DFT results

When NiPS3 (C2/m) is measured, the optical gap is 1.8 eV (roughly, the onset of absorption above weak d–d peaks, between 10 and 400 K, by spectroscopic ellipsometry, on a single crystal). LC-ωPBE predicts that NiPS3 (C2/m) (on the r2SCAN+rVV10 structure) has a calculated band-gap energy of 7.77 eV.
As measured, HoN (Fm-3m) has a smallest direct gap of 1.48 eV (film, optical spectroscopy). LC-ωPBE gives rock-salt HoN (on the r2SCAN structure) (remark: 4f levels left out) a calculated band-gap energy of 5.49 eV.
B3LYP gives CaZn2P2 (P-3m1) (on the r2SCAN structure) a calculated band-gap energy of 2.00 eV.
Measurements on Tl4PbTe3 (I4/mcm) find a band gap of 0.19 eV (tetragonal, single crystal, ellipsometry / UV-vis diffuse reflectance). r2SCAN+rVV10 predicts that Tl4PbTe3 (I4/mcm) has a calculated band-gap energy of 0.36 eV.